SrGeOSe$_2$ [P2$_1$2$_1$2$_1$], n-type carriers | HSE06 + SOC | highest power factor over relaxation time (with a coefficient of at least 100 microvolt per K, 900 K) 12 ×10¹⁰ W/(m K² s)
C$_4$H$_8$Cl$_2$CoO$_2$ [C2/c], 300 K | r2SCAN+rVV10 | lattice thermal conductivity (a) 0.59 W/(m K) | lattice thermal conductivity (b) 0.88 W/(m K) | lattice thermal conductivity (c) 0.95 W/(m K)
Li$_2$MgBr$_4$ [Cmmm], magnesium self-interstitial (Mg$_{i}$), growth conditions giving the lowest defect formation energy | r2SCAN with HSE06 band edges | formation energy with Fermi level at valence band top (charge 0) 3.60 eV
NpN [Fm$\bar{3}$m], 237Np Mössbauer spectroscopy | r²SCAN | isomer shift against NpAl2 (Np) 3 mm/s
Ba$_2$IrGe [Cm] | r2SCAN+rVV10 | electrons per atom (filled shells, Ba 5p) 6.0 | band centre from the Fermi level (filled shells, Ba 5p) -14.01 eV | electrons per atom (filled shells, Ir 5d) 8.4 | band centre from the Fermi level (filled shells, Ir 5d) -2.42 eV | electrons per atom (filled shells, Ge 4s) 1.6 | band centre from the Fermi level (filled shells, Ge 4s) -8.74 eV
In$_{12}$Ga$_2$Sn$_5$ [C2/m] | r²SCAN | energy above hull 91 meV/atom
CaLaMnSnO$_6$ [P1] | r²SCAN | Curie Weiss temperature 2.9 K
Cs$_6$Cl$_5$ [C2/m] | r2SCAN+rVV10 shifted to the HSE06 gap | refractive index at 589 nm (at 29° from a) 1.11 | refractive index at 589 nm (along b) 1.19 | refractive index at 589 nm (at 49° from c) 1.26
PdAu [Pmma] | r²SCAN | quadrupole coupling size (Au) 15.9 MHz | highest NQR line (Au) 8.87 MHz
LaYMn$_4$Ge$_4$ [P4/mmm] | r2SCAN + SOC | magnetic anisotropy constant 0.54 MJ/m³ | magnetic anisotropy energy 0.16 meV per magnetic atom
Cu$_2$ZnSiSe$_4$ [Pmn2$_1$] | GW (G0W0 from r2SCAN) | calculated band gap 1.8 eV [lab value: band gap = 2.35 eV (roughly, a direct gap, at room temperature, by electrolyte electroreflectance, on a single crystal)]
Ag3InGa2Se6 [I-4], holes | HSE06 + SOC | highest power factor over relaxation time (300 K) 5.3 ×10¹⁰ W/(m K² s) | highest power factor over relaxation time (600 K) 15 ×10¹⁰ W/(m K² s) | highest power factor over relaxation time (900 K) 24 ×10¹⁰ W/(m K² s)
Ge5Si11 [P1] | r2SCAN + SOC (remark: The undoped crystal's own electrons and holes change the coefficient by 10 μV/K or more up to 10¹⁹ per cm³ at 900 K, and the second set's often at heavier doping and lower temperature too. Those values hang on the gap, and on giving electrons and holes the same relaxation time. r2SCAN usually makes a gap too narrow. HSE06 gives these bands a gap of 1.03 eV) | undoped Seebeck coefficient (900 K) -4 μV/K
Ba$_2$Cu$_2$Si [R$\bar{3}$m] | r2SCAN+rVV10 | magnetic moment 0.0 μB/atom
orthorhombic MgSnN$_2$, substitutional oxygen impurity at the nitrogen site (ON), Wyckoff position 4a at (0.08, 0.62, 0.38), chemical potentials set by the host's decomposition phases | r2SCAN with HSE06 band edges | formation energy with Fermi level at valence band top (charge +1) -0.36 eV
Ba$_6$TeS$_4$ [Cmcm] | r2SCAN+rVV10 | field gradient Vzz (Te) -7.63 ×10²¹ V/m² | field gradient's asymmetry (Te) 0.97
La$_2$Rh$_4$PtSb$_3$ [P$\bar{4}$m2] | r²SCAN | field gradient Vzz (Pt) -4.56 ×10²¹ V/m² | field gradient's asymmetry (Pt) 0.00
Pu2N2Se [P63/mmc] | r²SCAN | formation energy -1.7 eV/atom
CH$_{10}$AlFN$_2$O$_6$P$_2$ [Cmcm], substitutional silicon impurity at the aluminum site (SiAl) | r2SCAN+rVV10 with HSE06 band edges | transition level above valence band (+1/0) 6.13 eV | transition level below conduction band (+1/0) 1.21 eV | transition level above valence band (0/-1) 6.13 eV | transition level below conduction band (0/-1) 1.21 eV
Bi$_2$Ge$_2$Se$_5$ [P$\bar{3}$m1], vacancy on the selenium sublattice (VSe), crystallographic site 2d, x/a = 1/3, y/b = 2/3, z/c = 0.41 | HSE (remark: further charges may be stable; By its imaginary polar vibration the perfect crystal would distort at 0 K, and these numbers are for the undistorted form) | transition level above valence band (+2/0) 0.65 eV | transition level below conduction band (+2/0) 0.14 eV
Mg$_2$Pt$_3$O$_8$ [C2/m], substitutional scandium impurity at the magnesium site (ScMg), in equilibrium with the host's decomposition products | r2SCAN with HSE06 band edges | formation energy with Fermi level at valence band top (charge +1) -0.03 eV
BaMg$_4$Ge$_3$ [P4/mmm], n-type carriers | r2SCAN + SOC (remark: The undoped crystal's own electrons and holes change the coefficient by 10 μV/K or more up to 10²⁰ per cm³ at 300 K, up to 10²⁰ at 600 K and up to 10²⁰ at 900 K, and the second set's often at heavier doping and lower temperature too. Those values, of which some even have their sign reversed, hang on the overlap, and on giving electrons and holes the same relaxation time. r2SCAN can close a real gap. HSE06 gives these bands no gap) | Seebeck coefficient at 900 K (doping 1e+20 per cm³) 8 μV/K
Ti$_4$MnIr [P4/mmm] | r²SCAN | electrons outside the atoms per formula unit 0.19
HfNiRhPt [Pmmm] | r²SCAN | field gradient Vzz (Pt) 12.5 ×10²¹ V/m² | field gradient's asymmetry (Pt) 0.72
SiSe$_2$ [P2$_1$/c], substitutional manganese impurity at the silicon site (MnSi), Wyckoff position 4e (0.34, 0.15, 0.72), at the chemical potential limit most favorable to the defect | r2SCAN+rVV10 with HSE06 band edges | formation energy with Fermi level in mid gap 0.90 eV
Rb$_6$AlS$_4$ [P6$_3$mc] | r2SCAN+rVV10 | energy above hull 0.0 meV/atom | cohesive energy 3.22 eV/atom | density 3.07 g/cm³
GeSiTe$_3$ [P$\bar{3}$1m], neutral vacancy on the germanium sublattice (VGe), Ge-rich limit | r2SCAN+rVV10 | unrelaxed formation energy 1.66 eV
TiAu$_2$ [I4/mmm] | r²SCAN | field gradient Vzz (Au) -10.3 ×10²¹ V/m² | field gradient's asymmetry (Au) 0.00
Ta2Se3 [C2/m] | r2SCAN+rVV10 | elastic constant (C15) 1.2 GPa | elastic constant (C25) 0.9 GPa | elastic constant (C35) -0.4 GPa
MnAlCl6 [C2] | r2SCAN + SOC | orbital moments (spins along [0.90 0 1], Mn) -0.003 μB | orbital moments (spins along b, Mn) -0.004 μB
rutile TiO$_2$, interstitial zinc (Zn$_{i}$), growth conditions giving the lowest defect formation energy | r2SCAN with HSE06 band edges (remark: further charges may be stable) | formation energy with Fermi level at valence band top (charge +2) -4.20 eV | formation energy with Fermi level at valence band top (charge +1) -0.95 eV
K$_2$ZrSi$_3$O$_9$ [P6$_3$/m], substitutional niobium impurity at the zirconium site (NbZr) | r2SCAN with HSE06 band edges | transition level above valence band (+1/0) 4.50 eV | transition level below conduction band (+1/0) 2.18 eV | transition level above valence band (0/-1) 5.71 eV | transition level below conduction band (0/-1) 0.97 eV